Sr2CaAu3Si6 (C2/m) by DFT-r2SCAN → lowest q = 0 optical phonon frequency ν_opt (minus sign if imaginary) 52.45 cm^-1
α-MoO3 by mTASK → computed minimum vertical band gap 3.681 eV; vs measured: MoO3 (orthorhombic alpha-MoO3, Pnma): smallest direct gap = 3.2 eV (nanostructure, diffuse reflectance spectroscopy)
tetragonal Ti2Ba3Se6 (I4/mmm), on the lattice of Ba3Ti2S6 by DFT-HSE06 → computed E_g 0.0 eV
orthorhombic SnFe5 (Cmmm), on the lattice of Fe5Ge by DFT-PBEsol (remark: doubtful: it relaxed to a cell whose proportions differ from the given one's by over 8%; without LO-TO splitting) → highest Γ-point phonon frequency 398 cm^-1
B3 BeS, -1% biaxial strain in the (111) plane by GLLB-SC → computed E_g 4.9 eV; vs measured: unstrained BeS (F-43m): band gap = 5.5 eV
tetragonal TaK2SCl5 (I4mm) by DFT-r2SCAN → formation energy from the elements -1.8 eV per atom
orthorhombic ZnCdMgTe3 (Imm2) by DFT-HSE06 → atomic volume 33 Å³ per atom
monoclinic Na3Cs2H5 (C2/m) by DFT-PBEsol (remark: without LO-TO splitting) → highest Γ-point phonon frequency 809 cm^-1
tetragonal Al5P4Sb (I-4m2) by GFN1-xTB (tight binding) → bulk modulus B_0 71 GPa
trigonal MgZn2O3 (P-3m1) by DFT-HSE06 → D_calc 5.827 g cm⁻³, mean nearest-neighbour (NN) spacing 2.121 angstrom, cell parameter a 3.012 angstrom, c 7.364 angstrom, average nearest-neighbor distance at the 6-coordinate Zn site 2.142 angstrom
orthorhombic TiVB2 (Amm2), at 10 GPa by DFT-r2SCAN → atomic volume 9 Å³ per atom
trigonal Zr4HfS3Se7 (P3m1) by HSE06+D3(BJ) → computed minimum vertical band gap 1.646 eV